Calculated properties

ZrRbCl5 (C2/m), compare: mixture | DFT (PBE) | equilibrium volume V_0 (GGA-PBE): 32.28 Å³/atom | formation energy ΔE_f at the Perdew–Burke–Ernzerhof level: -1.917 eV/atom
NbTiC2 (R-3m) | r2SCAN meta-GGA | E_form: -0.84 eV/atom
MgMnBr4 (R-3m) | r2SCAN+U+rVV10 (remark: or more) | maximum directional electron effective mass: 50 m₀ | m_h* along the heaviest direction: 50 m₀
Al3Co2Na5O10 (C2/m) | r2SCAN+rVV10 | energy relative to the most stable decomposition products: 4 meV atom⁻¹
Na2SnAs2 (Pna21) | r2SCAN+rVV10 | total magnetic moment per atom: 0.00 μB per atom
SnGa2Os (P42/mnm) | DFT (PBEsol) | E_form: 0.00 eV/atom
PtRb2Se2 (Immm) | r2SCAN, of the electrons alone | double refraction: 0.883 | refr. index: 2.328
ReKP2 (P63/mmc) | r2SCAN+rVV10 | calculated Kane energy at the minimum direct band gap: 2.11 eV
InHgMg4 (Amm2) | DFT (PBEsol) | ρ_ph(300 K) along the most conductive axis: 7.33 uOhm cm | maximum-to-minimum directional resistivity ratio: 1.20 | resistivity due to phonon scattering at 77 K, calculated with Ziman's formula: 1.56 uOhm cm | temperature coefficient of resistivity (TCR) due to electron-phonon scattering at room temperature: 0.35 % per K | electron momentum relaxation time at room temperature (Drude model): 10.3 fs | plasma frequency (PBEsol): 7.75 eV
YSi3 (I4/mmm) | r2SCAN meta-GGA | electron velocity at the Fermi level: 5.70 10⁵ m/s
NaNO (P-1) | r2SCAN meta-GGA | electronic contribution to the dielectric constant: 2.58 | lowest optical phonon frequency at Γ: 79 cm-1 | highest phonon frequency at Γ with the non-analytical term correction: 1418 cm-1
AlEr2Ge2 (P4/mbm) | PBEsol, quasi-harmonic to first order | direction-averaged linear CTE at room temperature from PBEsol: 14.5 ×10⁻⁶ K⁻¹ | PBEsol mean coefficient of linear thermal expansion (CLTE) between 300 and 1000 K: 15.3 ×10⁻⁶ K⁻¹ | PBEsol Grüneisen parameter γ at room temperature: 1.87 | α_V B_T (300 K, PBEsol): 3.72 MPa/K
L21 Fe2CoSi (Fm-3m) | r2SCAN meta-GGA | largest atomic magnetic moment: 2.35 Bohr magnetons | μ_0M: 1.70 T | magnitude of the spin polarization at the Fermi level: 51 % | energetic preference for ferromagnetism over the lowest-lying alternative ordering: 118 meV per magnetic atom [experiment: saturation moment per atom = 1.3 μB (polycrystal, 1.8 K, SQUID saturation magnetization)]
CuCsO (Cmcm) | an optimally tuned hybrid (PBE-based, with a spin-orbit correction) | calculated band gap indirectness (E_dir − E_g) from the optimally tuned hybrid: 0.02 eV
NaBiF4 (sodium bismuth fluoride) (P3) | r2SCAN meta-GGA | total magnetic moment per atom: 0.00 μB per atom
TlAg2Ra (C2/m) | r2SCAN meta-GGA | total magnetic moment per atom: 0.00 μB per atom
RuPo2 (Pnnm) | r2SCAN meta-GGA | total magnetic moment per atom: 0.00 μB per atom
HfTi4Ta (P6/mmm) | r2SCAN meta-GGA | total magnetic moment per atom: 0.00 μB per atom
kappa-Ga2O3 (Pna21) | r2SCAN, for one domain at 0 K | unsigned longitudinal piezoelectric modulus d in the c direction: 4.6 pC/N
Pd4LaCa3 (Im-3m) | r2SCAN meta-GGA | total magnetic moment per atom: 0.00 μB per atom
SnKGeH (P3m1) | HSE06 hybrid DFT | calculated min. direct gap: 1.01 eV
In4HgNi (Cmmm) | r2SCAN, from the optical spectrum | free-carrier plasma energy: 3.89 eV
ZnTiN2 (zinc titanium nitride) (Pmc21) | r2SCAN meta-GGA | average volume per atom: 11.9 Å³/atom
LaHSe (P63/mmc) | HSE06 hybrid DFT | calculated min. direct gap: 2.93 eV
Cu4O5S (I-4) | r2SCAN+D4 | average volume per atom: 12.1 Å³/atom
C15 Ni2La (Fd-3m) | r2SCAN+rVV10 | average volume per atom: 16.0 Å³/atom [experiment: volume = 16.56 Å³/atom (diffraction)]
MgCu2GeSe4 (Pmn21) | r2SCAN+rVV10 | calculated E_gap: 0.60 eV
WK2S4 (Pnma) | r2SCAN+rVV10 | ρ: 3.36 g/cm³ | energy relative to the most stable decomposition products: -94 meV atom⁻¹ | cohesion energy: 4.36 eV/atom
Nb2CaSr3O9 (P-3c1) | HSE06 hybrid DFT | calculated E_gap: 4.63 eV
Cs2UO4 (cesium monouranate) (I4/mmm), temperature: 300 | Boltzmann equation in PET-OMat, on a structure that the potential relaxed and DFT didn't | average κ_L at room temperature (MLIP, BTE): 3.20 W m⁻¹ K⁻¹ | highest principal lattice thermal conductivity at room temperature from the Peierls–Boltzmann equation with a machine-learned force field: 4.39 W m⁻¹ K⁻¹ | phonon thermal conductivity κ_ph in the direction where it is lowest, from the Boltzmann equation with an ML potential at room temperature: 0.84 W m⁻¹ K⁻¹ | κ_ph anisotropy ratio (max/min, 300 K, MLFF + BTE): 5.25 | mean lattice contribution to the thermal conductivity at room temperature with all elements monoisotopic (Boltzmann equation, machine-learnt potential): 3.22 W m⁻¹ K⁻¹ | avg. phonon linewidth/frequency (300 K, BTE, ML potential): 3.3 %
BiLiSe2 (Fdd2) | r2SCAN+rVV10 | total magnetic moment per atom: 0.00 μB per atom
Tl2I4O3 (P-1) | r2SCAN+rVV10 | average volume per atom: 28.4 Å³/atom